First-principles data

HfZr2Si3O12 (P2) by revPBE (remark: doubtful: it includes the strain energy of another functional's geometry) -> formation energy from the elements -2.82 eV atom⁻¹
Ti2Ag (I4/mmm) by PET-OMAD-S (machine-learned potential) -> formation energy from the elements -0.08 eV atom⁻¹; vs observed: formation enthalpy = -0.02384 eV/atom (powder, direct synthesis calorimetry)
Sr2Fe4P3Br3 (Amm2, orthorhombic) by GGA-PBEsol -> formation energy from the elements -0.61 eV atom⁻¹
Pb2TiSnO6 (Fm-3m) by GGA-PBE -> formation energy from the elements -1.83 eV atom⁻¹
VSnS4 (C2/m, monoclinic), two-dimensional crystal, 1 layer by DFT-LDA -> formation energy from the elements -0.62 eV atom⁻¹
LiNa2AgO2 (C2/c) by MACE-MPA-0 (machine-learned potential) -> formation energy from the elements -1.11 eV atom⁻¹
MoCo2B4 (Immm) by r2SCAN meta-GGA -> formation energy from the elements -0.35 eV atom⁻¹
Si5CGe4 (I-4m2, tetragonal) by r2SCAN meta-GGA (remark: doubtful: it includes the strain energy of another functional's geometry) -> formation energy from the elements 0.22 eV atom⁻¹
rutile (TiO2) by SevenNet-0 (machine-learned potential) -> formation energy from the elements -3.06 eV atom⁻¹; vs observed: formation enthalpy = -944 kJ/mol (rutile, 298 K)
GeBiSbSe4 (R3m, rhombohedral), two-dimensional crystal, 1 layer by DFT-LDA -> formation energy from the elements -0.20 eV atom⁻¹
TiPdSi2 (Pmc21) by PET-OMAD-S (machine-learned potential) -> formation energy from the elements -0.56 eV atom⁻¹
GeSc2Se2Te2 (Imm2, orthorhombic) by r2SCAN meta-GGA (remark: doubtful: it includes the strain energy of another functional's geometry) -> formation energy from the elements -1.11 eV atom⁻¹
RuNi (C2/m, monoclinic) by PBE+D2 (remark: doubtful: it includes the strain energy of another functional's geometry) -> formation energy from the elements 0.10 eV atom⁻¹
In3Ga2P4As (R3m, rhombohedral) by PW91 (remark: doubtful: it includes the strain energy of another functional's geometry) -> formation energy from the elements -0.27 eV atom⁻¹
w-BN (P6_3mc, hexagonal) by GGA-PBEsol (remark: doubtful: it includes the strain energy of another functional's geometry) -> formation energy from the elements -1.37 eV atom⁻¹; vs observed: formation enthalpy = -262 kJ/mol (w-BN (wurtzitic), 298 K, derived from measured w-BN to h-BN transformation enthalpy, differential scanning calorimetry)
WMoS2Se2 (Pm, monoclinic) by MS2 (remark: doubtful: it includes the strain energy of another functional's geometry) -> formation energy from the elements -0.75 eV atom⁻¹